Simulation summary

[DFT (PBEsol)] LiGaGe (space group F-43m): volume = 17 Å³ per atom [experimental value: LiGaGe (P63mc): volume = 17.07 Å³/atom (diffraction)]
[hybrid DFT (HSE06)] MgIn2SnS4 (space group #121): energy of formation = -0.6 eV per atom